Calculated properties

Task: estimate the DFT (PBEsol) result for Ba₂BrH₃ (P3̄m1).
Answer: atomic volume 20.9 A^3/atom
Experiment gives Ba2BrH3 (P-3m1) a volume of 21.56 Å³/atom (diffraction).